ordered Cd0.8Zn0.2Se0.2Te0.8 (R3m, #160) | WC | volume 31 Å³/atom
HgGeF6 (R-3, #148) | DFT-HSE06 | volume 15 Å³/atom
ZrReSn2S8 (C2/m) | DFT (LDA) | volume 22 Å³/atom
Sn3HgTe3Se (Amm2, #38) | DFT-r2SCAN | volume 32 Å³/atom
AlSe (P63/mmc, #194) | DFT (LDA) | volume 20 Å³/atom
Hg8S3Se5 (R3m) | PET-OMat-S+D3(BJ) (machine-learned potential) | volume 28 Å³/atom
MnP-type NiGe | DFT-PBEsol | volume 13 Å³/atom; vs measured: volume = 13.40 Å³/atom (diffraction)
CdAl4P4S (R3m) | DFT-r2SCAN | volume 21 Å³/atom